Simulation summary

osbornite (titanium nitride) by DFT-PBE -> density of states within about 0.2 eV of the Fermi energy 0.429 states/eV per atom, mean carrier speed at the Fermi energy 6.954 10⁵ m/s
SrHfTa2O8 in Cm, #8 by DFT-PBEsol -> unit cell dimension a 15.08 Å, b 3.865 Å, unit-cell edge length c 5.594 Å, calculated density 7.753 g/cm^3, mean nearest-neighbour distance 1.979 Å, interaxial angle β in the conventional cell 96.64 degrees
cristobalite-type BPO4 in I-4, +0.75% biaxial strain in the (001) plane by DFT (r2SCAN) -> unit cell dimension a 4.387 Å, unit-cell edge length c 6.633 Å, calculated density 2.752 g/cm^3, mean nearest-neighbour distance 1.475 Å, shortest center-to-vertex distance in the B coordination polyhedron 1.464 Å, longest B–neighbour distance in the first coordination sphere 1.464 Å [expt.: BPO4 (tetragonal, I-4): density = 2.804 g/cm³ (X-ray density, grown by chemical transport); unstrained BPO4 (H0_7, I-4): a = 4.341, c = 6.653 Å]
Pb2BiTaO6 in Amm2, #38, biaxially strained by +3% in the (100) plane by PET-OMat-S (machine-learned potential) -> V/N 18.7 Å^3/atom
wurtzite MgTe in P63mc, +1% uniaxial strain along [1-100] by DFT (LDA) -> hole effective mass m_h* harmonically averaged over directions 0.443 m0
HfTaTi2Si4 in Pmm2, #25 by PET-OMat-S (machine-learned potential) -> heat of formation -0.43 eV atom⁻¹
Ga2Al2NP3 in Pm, #6 by PET-OMAD-S (machine-learned potential) -> Debye temperature (elastic) 472.9 K
InGaAlP3 in P3m1, #156, ordering with P3m1 symmetry, 17% of pairs unlike by MACE-MPA-0 (machine-learned potential) -> V/N 22.7 Å^3/atom
InAlAsSb in R3m, #160, biaxially strained by -1.2% in the (0001) plane by DFT-PBE (remark: without LO-TO splitting) -> highest-frequency Γ mode without LO–TO splitting 335 1/cm
BeS in Fm-3m by DFT-PBE -> V/N 12.4 Å^3/atom
ZnIn2SnO6 in P-6m2 by DFT-PBE -> unit cell dimension a 3.552 Å, unit-cell edge length c 12.09 Å, calculated density 6.404 g/cm^3, mean nearest-neighbour distance 2.067 Å
Sn3Ge2Si in Cm, #8 by GFN1-xTB (tight binding) -> lowest ω_opt(Γ) (< 0 if imaginary) 21.99 1/cm
Ni2NBr in P3m1, #156, under 20 GPa pressure by DFT-PBE -> calculated energy gap 0.00 eV
HfZrTi2N4 in Pmmm, #47 by PW91 (remark: doubtful: it includes the strain energy of another functional's geometry) -> heat of formation -1.94 eV atom⁻¹
RbAgS in P4/nmm, #129 by PET-MAD-S 1.6 (machine-learned potential) -> bulk modulus B_0 29 GPa
HfSiC2 in P63mc by PET-OMAD-S (machine-learned potential) -> bulk modulus B_0 168 GPa
ordered ReSe1.5S0.5, two-dimensional crystal, biaxial strain ε_∥ = +1.5% by DFT-PBE (remark: doubtful) -> ionization potential 5.35 eV
ordered Si0.5Ge0.5 in Amm2, #38, biaxially strained by +2.4% in the (100) plane by Tersoff (force field) -> strain energy 13.89 meV atom⁻¹, avg. in-plane stress (+ = tension) 4.188 GPa
YSc2Ga2N5 in Imm2, #44, +0.8% uniaxial strain parallel to [001] by DFT (LDA) -> average electron effective mass 0.29 m0
Fe3Rh4In in Pmmm, #47 by DFT-PBE -> magnetic moment per atom 1.57 μ_B/atom
CsCl-type ruthenium aluminide by DFT-PBEsol -> density of states within about 0.2 eV of the Fermi energy 0.809 states/eV per atom, mean carrier speed at the Fermi energy 5.494 10⁵ m/s, intraband plasma frequency ω_p (isotropic average) 7.691 eV, direction-averaged ρλ 5.629 10⁻¹⁶ Ω m²
Ni4SiPd3 in Pm, #6, in the ferromagnetic phase by DFT-PBEsol -> V/N 12.1 Å^3/atom
C15 SrPd2 by DFT (r2SCAN) -> V/N 20.3 Å^3/atom [expt.: volume = 19.97 Å³/atom (diffraction)]
Mg3Mn4O7 in Immm, #71, biaxially strained by -2.4% in the (100) plane by PET-OMat-S (machine-learned potential) -> V/N 10.4 Å^3/atom
Zr4W3N7 in C2/m by PET-MAD-S 1.6 (machine-learned potential) (remark: without LO-TO splitting) -> highest-frequency Γ mode without LO–TO splitting 620 1/cm
Hg2Cd3S4Se in R3m, #160 by Stillinger-Weber (force field) -> single-crystal elastic constant C44 28.54 GPa
WTaS2Te2, sheet by DFT (r2SCAN) -> density of states within about 0.2 eV of the Fermi energy 0.537 states/eV per atom
In6PAs4Sb in Pm, #6, biaxially strained by -2% in the (001) plane by DFT-PBE -> V/N 29.3 Å^3/atom
NaLiNi4O6 in P-3m1, #164 by MACE-MPA-0 (machine-learned potential) -> modulus of rigidity (Hill average) 61.12 GPa, Young's modulus (Voigt–Reuss–Hill average) 159.4 GPa, single-crystal elastic constant C11 243.7 GPa, single-crystal elastic constant C12 120.0 GPa, single-crystal elastic constant C13 74.34 GPa, single-crystal elastic constant C33 208.1 GPa
ordered Sn0.5Ge0.5Pb3 in P-42m, #111, under 6 GPa pressure by DFT-PBEsol -> V/N 33.2 Å^3/atom
Cu4InGa3O8 in C2/m, #12, biaxially strained by +1.6% in the (001) plane by DFT (LDA) -> strain energy 4.806 meV atom⁻¹, avg. in-plane stress (+ = tension) 4.276 GPa
ordered Ge0.25Si0.75O2 in P321, #150 by DFT-PBEsol -> V/N 16.3 Å^3/atom